DFT results

Calculations on Pt1 S2 Se2 Ti1 [P-3m1] (under an applied pressure of 6 GPa) with r2SCAN+D3(BJ)+SOC yield a density of states within about 0.2 eV of the Fermi level of 0.206 states/eV per atom.

Calculations on Sr6Ir3ZnCd2 [Cm] with MACE-MPA-0 (machine-learned potential) yield a bulk modulus of 22 GPa.

Calculations on Ba2 Bi2 Ca3 O2 [P-4m2] with HSE06 yield a highest zone-centre vibration of the computed cell of 428.2 cm⁻¹.

With r²SCAN, we obtain for Al3 In1 P3 Sb1 [P3m1] (in the InGa$_{3}$P$_{3}$Sb lattice) a mean distance to the nearest neighbour of 2.430 Å and a mean distance from the Al site to its 4 nearest neighbours of 2.478 Å.

Calculations on ordered In$_{2}$S$_{0.5}$Se$_{2.5}$ [C2/m] with PBEsol yield a volume of 25.0 Å³/atom.

Calculations on Cd1 Mg2 Te4 Zn1 [Pmm2] with LDA yield a volume of 31.6 Å³/atom.

With WC, we obtain for Li1 N1 Sr1 [I4mm] a mean electron mass of 0.22 m_e.

Calculations on Cu1 Rh2 Sc1 [P4/mmm] with BEEF-vdW yield a density of states within about 0.2 eV of the Fermi level of 1.271 states/eV per atom, a mean Fermi velocity of 2.683 10⁵ m/s, a shear modulus (Hill average) of 52.39 GPa, a Young's modulus (Hill average) of 140.7 GPa, an elastic constant C11 of 199.7 GPa and an elastic constant C12 of 109.7 GPa.

With r²SCAN, we obtain for Al3 Hf2 Mn1 Ti1 [P6mm] (+1% axial strain in the [11-20] direction) (remark: doubtful) a theoretical band gap of 0.00 eV.

Calculations on Hf1 In1 Ti1 Zn1 [P4mm] (under biaxial strain of +2.4% in the (001) plane) with r2SCAN+SOC yield a volume of 18.5 Å³/atom.

Calculations on Ag1 Co3 Nb1 Ni1 [R3m] (under biaxial strain of +0.75% in the (0001) plane) with PBEsol+DMFT yield a largest lasting moment of a d shell in the paramagnet of 0.526 μB, a largest instantaneous moment of a d shell of 1.775 μB and a mass enhancement of the quasiparticles of 1.842.

Calculations on ordered Rb$_{2}$S$_{0.5}$Se$_{0.5}$ [P4/mmm] (under biaxial strain of +1% in the (001) plane) with r²SCAN yield an energy relative to the unstrained cell of 0.765 meV/atom and a mean in-plane stress, positive in tension of 0.296 GPa.

In the lab, GaAs (F-43m) shows a highest zone-centre phonon of 269.1 cm⁻¹ (polycrystal, 295 K, micro-Raman). With AM05, we obtain for GaAs [P42/mnm] (remark: without LO-TO splitting) a top optical phonon of 278 cm-1.

With r²SCAN, we obtain for C2 S1 Ta4 Zn1 [P-6m2] a phonon-limited resistivity at 300 K of 49.6 μΩ cm.

Calculations on Sc3 Te1 [Cmcm] with r²SCAN yield an elastic Debye temperature of 331.2 K.

Calculations on ordered Sn$_{2.5}$Ge$_{1.5}$C [Cm] with HSE06 yield a density of states within about 0.2 eV of the Fermi level of 0.041 states/eV per atom.

Calculations on Cd1 Sn1 Te4 Zn2 [C2/m] (under biaxial strain of +2% in the (010) plane) with PBEsol yield a volume of 26.1 Å³/atom.

Calculations on Ag1 Se3 Sr1 Y1 [Cmcm] with HSE06 yield an energy of formation of -1.71 eV/atom.

With r²SCAN, we obtain for ordered Hf$_{0.5}$Zr$_{0.5}$Au$_{4}$ [P4/m] a density of 17.10 g/cm³, a mean distance to the nearest neighbour of 2.878 Å, a lattice constant a of 6.611 Å, a lattice constant c of 4.100 Å and a mean distance from the Hf site to its 12 nearest neighbours of 2.915 Å.

Measurements on unstrained CdSiAs2 (chalcopyrite, I-42d) find a band gap of 1.55 eV (at Γ). Calculations on chalcopyrite CdSiAs2 [I-42d] (-1% biaxial strain in the (100) plane) with PBEsol yield a theoretical band gap of 0.64 eV.

Calculations on Na2 P1 Se4 Tl1 [I-42m] with LDA yield a mean electron mass of 0.70 m_e.

With PBEsol, we obtain for As1 Na3 Se4 [I-43m] a bulk modulus of 23 GPa.

Measurements on unstrained As2 S1 Se2 (amorphous) find an optical gap of 1.62 eV (298 K, glass; edge at 15% transmission, 0.178 cm thick (absorption about 8 cm-1), optical transmission). With rev-vdW-DF2, we obtain for As2 S1 Se2 [R-3m] (under biaxial strain of -2.25% in the (0001) plane) a theoretical band gap of 0.53 eV.

Calculations on Al1 Ge1 Mn2 [I4mm] with r²SCAN (remark: doubtful: the average over energy may be far from the value at the Fermi level itself, and can even change the other way) yield a density of states within about 0.2 eV of the Fermi level of 0.588 states/eV per atom.

Measurements on LaNi2 (phase not stated) find a formation enthalpy of -59.9 kJ/mol. With HSE06, we obtain for C15 LaNi$_{2}$ an energy of formation of -0.23 eV/atom.

With HSE06+D3, we obtain for Bi1 F6 N1 O2 [Cmmm] a volume of 14.7 Å³/atom.

Calculations on Hf2ZrNbN4 [Pmmm] with r²SCAN yield a density of 10.78 g/cm³, a mean distance to the nearest neighbour of 2.246 Å, a lattice constant a of 3.191 Å, a lattice constant b of 4.514 Å, a lattice constant c of 6.384 Å and a mean distance from the Nb site to its 6 nearest neighbours of 2.258 Å.

With HSE06, we obtain for Au1 Mn1 Pt6 [Fm-3m] (remark: not the ground state) a spin polarisation near the Fermi level of -7.62 % and a largest spin moment on one atom of 4.464 μB.

With HSE06, we obtain for Ni1 Rh4 [I4/m] (under an applied pressure of 10 GPa) a volume of 12.5 Å³/atom.

With r2SCAN-L, we obtain for Ga3P2As [P3m1] (-1.5% biaxial strain in the (0001) plane) a volume of 20.7 Å³/atom.

Calculations on CsRb2InBr4 [P2/m] (+2.4% uniaxial strain along [010]) with PBEsol yield a mean electronic relative permittivity of 3.158 and a long-wavelength refractive index (mean over directions) of 1.777.

Calculations on Ga3 Ge1 Ir4 [P4/mmm] with PBEsol yield a lowest optical phonon at the zone centre (negative if imaginary) of 44.63 cm⁻¹, a resistivity from phonons at 300 K (in the basal plane) of 13.48 μΩ cm, a resistivity from phonons at 300 K (along c) of 11.71 μΩ cm, an electron-phonon coupling constant λ of 0.692 and an electrons' mean free path at 300 K of 11.41 nm.